First-principles data

Q: What does WC give for ordered Ta₀.₅Nb₀.₅P [R3̄m] (remark: doubtful: it includes the strain energy of another functional's geometry)?
A: The formation enthalpy is -0.61 eV/atom.

Q: What does LAK give for Cd3HgZn2Se6 [Cm] (remark: doubtful: it includes the strain energy of another functional's geometry)?
A: The formation enthalpy is -0.70 eV/atom.

Q: What does MACE-MPA-0 (machine-learned potential) give for Ba₂Au₃Bi₃O₈ [R32]?
A: The formation enthalpy is -1.13 eV/atom.

Task: estimate the DFT (r2SCAN) result for ordered W₀.₅Mo₀.₅O₃ [Pm] (remark: doubtful: it includes the strain energy of another functional's geometry).
Answer: formation enthalpy -2.12 eV/atom

Q: What does DFT (PBE) give for Ga₃Al₃P₅As [Pmm2]?
A: The formation enthalpy is -0.50 eV/atom.

Task: estimate the PET-MAD-S 1.6 (machine-learned potential) result for GaAl₂N₃ [Cm] (Cm ordering, 39% unlike pairs).
Answer: formation enthalpy -1.32 eV/atom

Task: estimate the PBE+U result for Sr₂CrAsO₆ [Fm3̄m].
Answer: formation enthalpy -2.57 eV/atom

Q: What does RPBE give for Ba₂ZrSnO₆ [Fm3̄m]?
A: The formation enthalpy is -2.65 eV/atom.

Task: estimate the DFT (r2SCAN) result for MgPtO2 [R-3m] (remark: doubtful: it includes the strain energy of another functional's geometry).
Answer: formation enthalpy -1.05 eV/atom

Task: estimate the DFT (PBE) result for B1 NbC.
Answer: formation enthalpy -0.59 eV/atom
Measurements on it find a formation enthalpy of -141 kJ/mol.

Q: What does DFT (PBEsol) give for PbSi₃C₂Ge₂ [Amm2]?
A: The formation enthalpy is 0.49 eV/atom.

Task: estimate the PBE+U result for Ni₃V₄O₆F₆ [C2].
Answer: formation enthalpy -2.15 eV/atom

Q: What does PET-OMAD-S (machine-learned potential) give for ZrTa [Cmmm]?
A: The formation enthalpy is 0.13 eV/atom.

Task: estimate the DFT (r2SCAN) result for Hf2Ir3Pt3B2 [P4mm] (remark: doubtful: it includes the strain energy of another functional's geometry).
Answer: formation enthalpy -0.66 eV/atom

Task: estimate the PET-OMat-S (machine-learned potential) result for ErZrC₄ [Pmmm].
Answer: formation enthalpy 0.24 eV/atom

Q: What does BLYP give for Cd4SSe2Te [Cm]?
A: The formation enthalpy is -0.64 eV/atom.

Task: estimate the MACE-MPA-0 (machine-learned potential) result for CaTi₄O₈ [R3̄m].
Answer: formation enthalpy -3.13 eV/atom

Task: estimate the MACE-MPA-0 (machine-learned potential) result for Sc₈YInN₁₀ [P1̄].
Answer: formation enthalpy -1.70 eV/atom

Q: What does DFT (PBEsol) give for Si₅C₃Ge₂ [R3m]?
A: The formation enthalpy is 0.10 eV/atom.

Q: What does WC give for Ga₃NP₂ [P3m1] (remark: doubtful: it includes the strain energy of another functional's geometry)?
A: The formation enthalpy is -0.25 eV/atom.

Q: What does DFT (r2SCAN) give for zinc-blende ZnS [F4̄3m]?
A: The formation enthalpy is -0.98 eV/atom.
As measured, it has a formation enthalpy of -1.068 eV/atom.

Q: What does AM05 give for CsCl-type LaZn?
A: The formation enthalpy is -0.18 eV/atom.
When it is measured, the formation enthalpy is -60 kJ/mol (give or take 0.053, at 298 K, by solution calorimetry in tin).

Task: estimate the PET-OMAD-S (machine-learned potential) result for NbTi₃Si₄ [Pmmm].
Answer: formation enthalpy -0.57 eV/atom

Q: What does r²SCAN+D4 give for SbInSeTe₂ [R3m] (remark: doubtful: it includes the strain energy of another functional's geometry)?
A: The formation enthalpy is -0.32 eV/atom.

Task: estimate the PET-OMat-S (machine-learned potential) result for HgZnSTe [R3m].
Answer: formation enthalpy -0.35 eV/atom

Task: estimate the PBE+D3(BJ) result for ScSe [P3̄m1].
Answer: formation enthalpy -1.52 eV/atom

Task: estimate the revPBE result for rock-salt GeTe.
Answer: formation enthalpy -0.09 eV/atom
Experimentally, GeTe (R3m) has a formation enthalpy of -49.5 kJ/mol (powder, 298 K).

Q: What does PET-OMAD-S (machine-learned potential) give for Pt₃PdGe₂Si₂ [Pm]?
A: The formation enthalpy is -0.60 eV/atom.

Q: What does r²SCAN+rVV10 give for Si5CGe4 [Imm2]?
A: The formation enthalpy is 0.13 eV/atom.

Task: estimate the DFT (PBEsol) result for GaAlNP [R3m].
Answer: formation enthalpy -0.53 eV/atom

Q: What does SevenNet-l3i5 (machine-learned potential) give for Li₂TaNbO₆ [R3̄]?
A: The formation enthalpy is -2.57 eV/atom.

Q: What does DFT (r2SCAN) give for Be₅Sc [P6/mmm] (remark: doubtful: it includes the strain energy of another functional's geometry)?
A: The formation enthalpy is -0.22 eV/atom.